Crystal, Space group, lab value, Functional, Formation energy [eV per atom]
iridarsenite (iridium diarsenide), -, -, HSEsol, -0.69
Mg1 N2 Zr1, I41/amd, -, r2SCAN+rVV10, -1.67
N7 Ti8, Fm-3m, -, r²SCAN, -1.86
Hf3AsN, Cmcm, -, r²SCAN, -1.33
Cu1 S3 Sb1, P21/c, -, r2SCAN+rVV10, -0.13
Pd1 Pt1 Te3, R-3m, -, rev-vdW-DF2, -0.36
Bi3 La1 Te6, R3m, -, r2SCAN+rVV10, -0.62
As1 Bi1 Ga2, I-42d, -, r2SCAN+rVV10, -0.19
Al2BiAs, P-4m2, -, r2SCAN+rVV10, -0.23
Si3As2O9, P63/m, -, r²SCAN, -2.36
ScNbNi2Sn2, I-42d, -, r2SCAN+rVV10, -0.61
Mg2WO5, Cmcm, -, HSE, -2.48
ordered Mg0.8Cd0.2Te, P3m1, -, HSEsol, -0.92
Al1 Sb1 Te1 Zn1, R3m, -, HSE06+D3, -0.34
Mg3Au2Zn, Cmmm, -, r²SCAN, -0.45
Fe2CoGa, F-43m, -, r²SCAN, -0.12
ordered Hg0.8Cd0.2Se, I-4m2, -, HSEsol, -0.40
Hf2 In1 Nb1, P4/mmm, -, r²SCAN, -0.18
C14 YMg2, -, formation enthalpy -36.01 kJ/mol (calorimetry), r²SCAN, -0.11
Ir1 Sb2, P21/c, -, r²SCAN, -0.43
Te1 Ti2, C2/m, -, r²SCAN, -0.56
2H β-gallium(II) selenide, -, "GaSe (phase not stated): formation enthalpy -145 kJ/mol (single crystal, 298.15 K, combustion and synthesis calorimetry)", HSE06+D3, -0.67
In3GaAs4, P-43m, -, r2SCAN+rVV10, -0.09
Mo2RuB2, Pnnm, -, r²SCAN, -0.41